DFT results

Ba2N (R-3m) was studied in optB86b-vdW, where its formation energy per atom equals -0.6 eV atom⁻¹.
Within r²SCAN+rVV10, BiInTe (Pbam, No. 55) is found to have a bulk modulus K of 23 GPa.
Li4WO5 (I4, No. 79) was studied in DFT-r2SCAN, where its shear modulus equals 63 GPa and its elastic modulus equals 148 GPa.
Within DFT-r2SCAN, Pd5Ga2Ge (Pbam, No. 55) is found to have a shear modulus of 36 GPa and an elastic modulus of 100 GPa.
Within DFT-r2SCAN, CsNbB2O6 (Pmn21, No. 31) is found to have a ρ_calc of 3.86 g cm⁻³, an energy relative to competing phases of -12 meV atom⁻¹ and a cohesive energy of the solid of 6.37 eV atom⁻¹.
Sn2O3 (R-3) (temperature: 300, carriers: holes, doping: 19) was studied in DFT-r2SCAN, where its AMSET hole mobility along the second-best axis at 300 K equals 33 cm²/(V s), its Fröhlich scattering fraction for holes in the impurity-free crystal at 300 K equals 95 %, its hole POP scattering rate at 300 K (undoped crystal) equals 50.3 per ps, its μ_h (p = 10¹⁹ cm⁻³, 300 K, AMSET) equals 30 cm²/(V s), its AMSET electrical conductivity at 300 K for a hole concentration of 10¹⁹ cm⁻³ equals 49 S/cm and its AMSET best-axis power factor S²σ at optimal hole doping at 300 K equals 5.8 μW/(cm K²).
Within r²SCAN+rVV10, a Pd3AgBi(21-1) slab (P21/m, No. 11) is found to have a work function φ of 4.6 eV.
ZrSi2O6 (C2/c, No. 15) (wavelength: 248, thickness: 2000, diameter: 50, bias: 3, gap: HSE06, bands: semilocal, hole mobility: 70) was studied in a photodiode's simulation (drift-diffusion from r²SCAN and HSE06, with an input set by hand) (remark: with an input set by hand), where its quantum efficiency under 248 nm illumination equals 0.00 % and its bandwidth × quantum efficiency equals 0.00 GHz.
Within DFT-r2SCAN, a Mo6Fe11C5(100) slab (C2/m, No. 12) is found to have a surface energy of 2.3 J m-2.
Within DFT-HSE06, BaMnPF (P4/nmm) is found to have a calculated lowest direct bandgap of 1.99 eV, a ρ_calc of 4.75 g cm⁻³ and an energy relative to competing phases of -23 meV atom⁻¹.
Within DFT-PBEsol, an ordered Sc1.5Al0.5N(10-10) slab (P63/mmc, No. 194) is found to have a surface energy of 1.4 J m-2.
Within r²SCAN linear response, Monte Carlo, Fe2IrGa (F-43m, No. 216) (transition: Curie) is found to have a T_C from linear-response J_ij of 1102 K.
monoclinic SrNb2O6 was studied in DFT-r2SCAN, where its volume equals 13 A^3/atom. When it is measured, the volume is 13.18 Å³/atom (diffraction).
Li2ZrWO6 (R3, No. 146) was studied in DFT-r2SCAN, where its magnetic moment equals 0.0 μB per atom.
a Ni6SbTe2(001) slab (I4mm, No. 107) (spin-restricted) was studied in r²SCAN+rVV10, where its surface energy equals 0.6 J m-2.
Within Boltzmann equation in PET-MAD, on a structure that the potential relaxed and DFT didn't, Sc3GaO6 (Ia-3, No. 206) (temperature: 300) is found to have a κ_C/(κ_P + κ_C) at 300 K (phonon BTE, ML potential) of 18.01 %, a τ_4ph⁻¹/τ_tot⁻¹ for heat-carrying phonons at T = 300 K (machine-learned potential, Boltzmann equation) of 3.2 %, a thermal-conductivity-weighted median phonon mean free path at 300 K from the BTE with a machine-learning interatomic potential of 30.6 nm, a 300 K lattice thermal conductivity (LTC) along a from the Peierls–Boltzmann equation using a machine-learned potential of 5.98 W/(m·K), a lattice thermal conductivity κ_b at 300 K from BTE calculations with an ML potential of 5.98 W/(m·K) and a c-axis phonon thermal conductivity κ_ph at T = 300 K (Boltzmann transport equation, MLFF) of 5.98 W/(m·K).
Within DFT-r2SCAN, BaIrIn4 (Pmma, No. 51) is found to have a bulk modulus K of 55 GPa.
CuAlTeS (I212121) was studied in DFT-HSE06, where its magnetic moment equals 0.0 μB per atom.
Within DFT-r2SCAN, Mn3CrSe6 (R-3, No. 148) is found to have a formation energy per atom of -0.8 eV atom⁻¹.
Pr4AsS3 (Pm-3m, No. 221) was studied in DFT-r2SCAN, where its volume equals 25 A^3/atom.
The (01-12) surface plane of mikasaite (Fe2(SO4)3) was studied in r²SCAN+U, where its surface energy equals 0.4 J m-2.
Within r²SCAN, with independent particles, Mg3Pd4Au (Pmmm, No. 47) is found to have a thin-film extinction coefficient (k) at λ = 193 nm of 1.36, a film refractive index at 193 nm of 1.17 and a thickness for OD 3 at 193 nm of 82 nm.
SrTa2Os2 (I4/mmm, No. 139) was studied in DFT-r2SCAN, where its magnetic moment equals 0.0 μB per atom.
Within DFT-HSE06, BaSr2(PO4)2 (R-3m, No. 166) is found to have a largest eigenvalue of the κ_l tensor at 300 K (HSE06 + BTE) of 1.25 W/(m·K).